Computed values

At the r2SCAN+rVV10 level, HgBeGeSe4 (I-4) shows a formation energy of -0.46 eV/atom.

At the DFT-r2SCAN level, CuAl2SbSe2 (Cmc21) shows a formation energy of -0.54 eV/atom.

According to DFT (LDA), IrY (Pm-3m, #221) has a formation energy of -0.79 eV/atom. Experimentally, it has a formation enthalpy of -132 kJ/mol, or -0.683 eV/atom (powder, direct synthesis calorimetry at 1473 K).

According to DFT-r2SCAN, BaSr2Ti2O7 (I4/mmm) has a formation energy of -3.37 eV/atom.

At the r2SCAN+D4 level, CuLuSeS (P21/m, #11) (non-spin-polarized) shows a formation energy of -1.45 eV/atom.

According to DFT-r2SCAN, gypsum (CaSO4·2H2O) has a formation energy of -1.70 eV/atom. In experiments on CaSO4·2H2O (C2/c), the formation enthalpy is -1.7456 eV/atom (298.15 K).

At the rev-vdW-DF2 level, K4H3Cl (Pm-3m, #221) shows a formation energy of -0.71 eV/atom.

At the r2SCAN+rVV10 level, antiperovskite InLa3N (Pm-3m, #221) shows a formation energy of -1.06 eV/atom.

At the r2SCAN+rVV10 level, AgLiI2 (I-42d, #122) shows a formation energy of -0.80 eV/atom.

According to r2SCAN+D4, CeThO4 (P4/mmm) has a formation energy of -4.00 eV/atom.

At the DFT-r2SCAN level, ScMgRh4Tl2 (P4/mmm) shows a formation energy of -0.48 eV/atom.

According to r2SCAN+rVV10, SnIn3La3Te7 (R3, #146) has a formation energy of -1.07 eV/atom.

At the DFT-r2SCAN level, ThCo2B2N (I4/mmm) shows a formation energy of -0.74 eV/atom.

At the DFT-r2SCAN level, Zr4PdZn (Cmmm) shows a formation energy of -0.34 eV/atom.

According to r2SCAN+rVV10, ZnLi4Si3 (P3m1, #156) has a formation energy of -0.16 eV/atom.

According to DFT-r2SCAN, Cr2CaSe4 (P2/m, #10) has a formation energy of -1.23 eV/atom.